Computed values

| Formula | Symmetry | System | Theory | Remark | Static dielectric constant | experiment |
|---|---|---|---|---|---|---|
| B3NP2 | #44 | - | PBEsol | doubtful | 9.8 | - |
| CaV2O6 | #12 | at 6 GPa | PBE | - | 21.8 | CaV2O6 (C2/m) at ambient pressure: static permittivity 10.2 (powder, microwave dielectric measurement) |
| wurtzite CdS | #186 | (0001)-plane biaxial strain: +1.5%, cell clamped out of plane | PBE | doubtful | 10.7 | unstrained CdS (P63mc): static permittivity 9.02 (single crystal, 300 K, component for shear acoustic mode) |
| ordered Ga0.5Al0.5N | #166 | +1% biaxial strain parallel to (0001) | PBEsol | - | 33.5 | - |
| SrBiSbO6 | P312 | - | r2SCAN | - | 9.8 | - |
| GaP | #166 | -1% biaxial strain parallel to (11-20) | PBEsol | doubtful | 13.6 | unstrained GaP (zincblende, F-43m): static permittivity 11.1 (298 K) |
| Hf3Si3N8 | #146 | - | PBE | - | 20.7 | - |
| AgAlAs2P2 | C2 | at 1.5 GPa | PBEsol | doubtful | 18.7 | - |
| Li3N | P6/mmm | +1% biaxial strain in the (0001) plane, other dimensions held | PBEsol | doubtful | 11.3 | unstrained Li3N (P6/mmm): static permittivity 6 (along c, infrared reflectivity) |
| CuAu-ordered GaAs0.5P0.5 | - | +1% biaxial strain parallel to (001) | PBE | doubtful | 15.7 | - |
| α-Si3N4 | P31c | -1% biaxial strain in the (10-10) plane | PBEsol | - | 8.2 | unstrained Si3N4 (α, P31c): static permittivity 7.68 (CVD, at 35 GHz, density 3.15 g/cm3) |
| elpasolite K2NaAlF6 | - | -0.75% biaxial strain parallel to (111) | PBEsol | - | 7.2 | - |
| In2Al3PAs4 | #8 | - | PBE | doubtful | 13.6 | - |
| α-Sr3P2O8 | - | +0.8% biaxial strain parallel to (0001) | LDA | - | 20.3 | - |
| rocksalt LiH | - | (001)-plane biaxial strain: +2%, cell clamped out of plane | PBEsol | - | 15.2 | unstrained LiH (Fm-3m): static permittivity 12.9 (table mostly at 300 K) |
| rocksalt BaS | - | uniaxial strain ε = +2% along [001] | PBE | - | 15.9 | unstrained BaS (Fm-3m): static permittivity 11.3 |